Simulation summary

compound  space group  system  method  remark  result  experimental value
monoclinic Sn₂ZnS₂Se  Cm, No. 8  -  LDA  -  formation energy -0.54 eV/atom  -
Fe3Co3Ga2C  P4mm  -  PET-OMat-S (machine-learned potential)  -  average volume per atom 11.1 A^3/atom  -
LuTaO4  C2  -  PBE  doubtful  harmonic average of the effective mass of holes over crystal directions 2.605 mₑ  -
hexagonal Hf₄Sn₃  P6/mmm, No. 191  -  PET-OMat-S (machine-learned potential)  -  Voigt–Reuss–Hill shear modulus 42.68 GPa; Young's modulus E in the Hill approximation 113.1 GPa; single-crystal elastic constant C11 155.9 GPa; single-crystal elastic constant C12 86.25 GPa; single-crystal elastic constant C13 69.61 GPa; single-crystal elastic constant C33 208.6 GPa  -
monoclinic TiW₃  C2/m, No. 12  -2% [010] uniaxial strain  EAM (force field)  -  average volume per atom 16.1 A^3/atom  -
orthorhombic WSeTe  Cmc2₁, No. 36  -  PBE  doubtful: it includes the strain energy of another functional's geometry  ΔE vs. Pnnm order 14.16 meV/atom  -
orthorhombic ordered Hf₀.₅Ti₀.₅Mo₀.₅W₀.₅O₄  Pmmm, No. 47  (100) biaxial strain, ε = -2%  PET-OMat-S (machine-learned potential)  -  E(ε) − E(0) 9.281 meV/atom; average in-plane stress (tensile positive) -6.383 GPa  -
trigonal ordered Ti₀.₅Zr₀.₅Mo₂N₃  P3m1, No. 156  -  MACE-MPA-0 (machine-learned potential)  -  softest optical mode frequency at q = 0 (negative if unstable) 69.33 cm-1  -
monoclinic GaVTe₄  P2/m, No. 10  -  PW91  -  net magnetic moment μ 0.00 μ_B/atom  -
orthorhombic ordered AuIn₀.₅Al₁.₅  Fmm2, No. 42  -  MACE-MPA-0 (machine-learned potential)  -  average volume per atom 19.0 A^3/atom  -
tetragonal BaSr₂Ge₃O₉  P4/mmm, No. 123  (110) biaxial strain, ε = +3%  r2SCAN  -  unit cell dimension a 3.881 Å; cell length c 11.88 Å; mass density 6.261 g/cm³; average nearest-neighbour interatomic distance 2.098 Å; d_min(Ba–first shell) 2.686 Å; longest Ba bond length in the first coordination shell 2.845 Å  -
GeSSe  -  two-dimensional (2D) nanosheet, uniaxial strain ε_yy = +1.2%, y in-plane and ⊥ shortest lattice vector  LDA  doubtful  vacuum work function 5.57 eV  -
La2CoAlO6  P4/mmm  -1% biaxial strain in the (100) plane  rSCAN  -  maximum local spin moment 1.857 μ_B  -
orthorhombic Ti₃MoCN₃  Amm2, No. 38  -  MACE-MPA-0 (machine-learned potential)  -  K_0 241 GPa  -
monoclinic ordered Ga₀.₂₅Al₀.₇₅As  Pm, No. 6  -  r2SCAN  doubtful: it includes the strain energy of another functional's geometry  total energy minus that of the Cm configuration in which 42% of pairs are unlike -0.047 meV/atom  -
tetragonal CoNiCu₂  P4mm, No. 99  -  PET-OMat-S (machine-learned potential)  -  softest optical mode frequency at q = 0 (negative if unstable) 130.6 cm-1  -
SiO2  P3121  +3.6% biaxial strain in the (0001) plane  GW (G₀W₀@PBE)  -  computed VBM–CBM gap 8.81 eV  unstrained SiO2 (quartz, P3121): band gap 9.0 eV (approximate)
WAsBr  -  two-dimensional (2D) nanosheet, in-plane strain: +1%, biaxial  rev-vdW-DF2  without LO-TO splitting  highest Γ-point phonon frequency 269 cm-1  -
rhombohedral ordered Sc₀.₅In₀.₅N  R-3m, No. 166  -  MACE-MPA-0 (machine-learned potential)  -  softest optical mode frequency at q = 0 (negative if unstable) 93.14 cm-1  -
cubic Rb₂AuAlF₆  Fm-3m, No. 225  -  revPBE+D3(BJ)  -  computed VBM–CBM gap 1.43 eV  -
orthorhombic NaScZr₂O₆  Amm2, No. 38  -  PBE  -  CBM effective mass 0.59 mₑ  -
stannous sulfide (SnS)  -  two-dimensional (2D) nanosheet, in-plane strain: +1.5%, biaxial  PET-OMat-S (machine-learned potential)  -  E(ε) − E(0) 2.634 meV/atom; mean in-plane 2D stress (positive = tensile) 0.612 N/m  -
trigonal Ga₃P₂As  P3m1, No. 156  -  HSE06+D3(BJ)  -  computed lowest direct band-gap energy E_dir 2.209 eV  -
GdTaO4  P2/c  -  PBE+U  -  net magnetic moment μ 1.17 μ_B/atom  GdTaO4 (C2/c): saturation moment per atom 1.147 μB (powder, saturating magnetisation at 2 K and 9 T)
orthorhombic AlB₃N₄  Pmm2, No. 25  pressurized to 2 GPa  PBE+D3(BJ)  -  average volume per atom 9.7 A^3/atom  -
Ba2VRuO6  P4/mmm  +1.2% shear strain between [100] and [001]  LDA  -  density of states N(E) averaged over approximately E_F ± 0.2 eV 0.473 states/eV per atom; maximum local spin moment 0.673 μ_B  -
tetragonal lanthanum copper oxysulfide (LaCuOS)  P4/nmm, No. 129  -3% [110] uniaxial strain  HSEsol  -  computed VBM–CBM gap 2.80 eV  unstrained LaCuOS (P4/nmm): band gap 3.1 eV
TaNbCo6  P4/mmm  -  LDA  -  density of states N(E) averaged over approximately E_F ± 0.2 eV 0.988 states/eV per atom  -
tetragonal La₂YAl₃O₉  P4/mmm, No. 123  (001) biaxial strain, ε = +1.5%  PBEsol  -  CBM effective mass 0.51 mₑ  -
VRh2Sn  I4/mmm  +1% biaxial strain in the (001) plane, other dimensions held  r2SCAN  -  density of states N(E) averaged over approximately E_F ± 0.2 eV 0.684 states/eV per atom; average band velocity magnitude at E_F 3.147 10⁵ m/s; near-E_F spin polarization 59.41 %; maximum local spin moment 1.774 μ_B; E(ε) − E(0) 3.553 meV/atom; average in-plane stress (tensile positive) 3.798 GPa  -
wurtzite gallium monoarsenide  P6₃mc, No. 186  (0001) biaxial strain, ε = +1.5%  GW (G₀W₀@PBE)  -  computed lowest direct band-gap energy E_dir 0.960 eV  unstrained GaAs (cubic, F-43m): band gap 1.4 eV (298 K)
orthorhombic TaReS₂Te₂  Imm2, No. 44  -  r2SCAN  -  average volume per atom 23.1 A^3/atom  -